Within DFT-PBE, monoclinic ordered PtGe0.25Si0.75 [No. 6] (ε_biax = +1% in the (001) plane) is found to have a longest distance from Pt to its first shell of neighbours of 3.068 Å and a strain normal to the (001) plane of -0.959 %.
orthorhombic ordered Sn0.25Si0.75C [No. 38] was studied in GFN1-xTB (tight binding), where its volume equals 12 Å³/atom.
tetragonal SrNaInHg [No. 129] was studied in DFT-PBEsol, where its density of states within about 0.2 eV of the Fermi level equals 0.596 states/eV per atom.
Within DFT-PBE, hexagonal CoAg [No. 187] (uniaxial strain ∥ [1-100]: -3.6%) is found to have a density of states within about 0.2 eV of the Fermi level of 1.043 states/eV per atom, a mean Fermi velocity of 3.180 10⁵ m/s, a spin polarisation near the Fermi level of -72.49 % and a largest spin moment on one atom of 1.798 μB.
Within DFT-PBEsol, trigonal ordered CuS0.5Se0.5 [No. 156] is found to have a volume of 18 Å³/atom.
Within DFT-PBE, perovskite CdSnO3 (remark: doubtful: it includes the strain energy of another functional's geometry) is found to have an energy relative to the R3m structure of -195.3 meV/atom.
FePt3B4 [Pm] was studied in DFT-PBEsol, where its calculated band gap equals 0.0 eV.
Within PET-OMat-S (machine-learned potential), Cs2AlGaS4 [C2] (+2.4% biaxial strain in the (001) plane) is found to have a volume of 34 Å³/atom.
tetragonal La2MnSb4 [No. 115] (+5.4% shear, axes [100] and [001]) was studied in DFT-PBEsol, where its net magnetic moment equals 0.0 μB/atom.
hexagonal InAlO3 [No. 194] (at 4.5 GPa) was studied in DFT-PBE, where its mean electronic relative permittivity equals 3.893, its long-wavelength refractive index (mean over directions) equals 1.973 and its birefringence (extraordinary less ordinary index) equals -0.068.
orthorhombic AlB7As8 [No. 25] was studied in PBE+D3(BJ), where its formation energy equals 0.5 eV/atom.
WMoS2Te2 [P3m1] (+4.5% biaxial strain in the (0001) plane, other dimensions held) was studied in PET-OMat-S+D3(BJ) (machine-learned potential), where its lowest optical phonon at the zone centre (negative if imaginary) equals 22.29 cm⁻¹.
tetragonal BaCo2Bi2O [No. 123] was studied in DFT-PBE, where its net magnetic moment equals 0.6 μB/atom.
monoclinic PbSi3CGe3 [No. 8] was studied in PET-MAD-S 1.6 (machine-learned potential) (remark: without LO-TO splitting), where its highest zone-center phonon frequency equals 720 cm-1.
AgCuNiSn [R3m] (at 20 GPa) was studied in DFT (r2SCAN), where its volume equals 13 Å³/atom.
TaNbP2 [Pc] (+0.75% biaxial strain in the (001) plane) was studied in SevenNet-0 (machine-learned potential), where its volume equals 16 Å³/atom.
Within DFT-PBEsol, GaAlN2 [P3m1] (-1% uniaxial strain along [0001]) (remark: without LO-TO splitting) is found to have a highest zone-center phonon frequency of 774 cm-1.
rhombohedral WSSe [No. 160] was studied in PBE+D3(BJ), where its calculated band gap equals 0.8 eV. As measured, WSSe (R3m) has an optical gap of 1.84 eV (film, 1 layer, photoluminescence band centre).
Within DFT (r2SCAN), cubic TiW [No. 221] (ε_biax = +1% in the (001) plane) is found to have a volume of 16 Å³/atom.
Within vdW-DF-C09, orthorhombic NiCdO4 [No. 38] (at 10 GPa) is found to have a density of states within about 0.2 eV of the Fermi level of 0.486 states/eV per atom, a spin polarisation near the Fermi level of -6.87 % and a largest spin moment on one atom of 0.076 μB.
Within PBE+rVV10L, orthorhombic CeNiSi2 [No. 63] (ε_biax = -1% in the (001) plane) is found to have a density of states within about 0.2 eV of the Fermi level of 1.098 states/eV per atom.
Ge3Si3N8 [P-6] (+2.4% biaxial strain in the (0001) plane) was studied in PBE0@PBE, where its calculated smallest direct gap equals 4.598 eV.
ScAlO3 [R3m] was studied in vdW-DF2, where its formation energy equals -3.7 eV/atom.
Within PET-OMat-S (machine-learned potential), Mo6CoIr [Pm-3] (+1.5% biaxial strain in the (111) plane) is found to have a volume of 15 Å³/atom.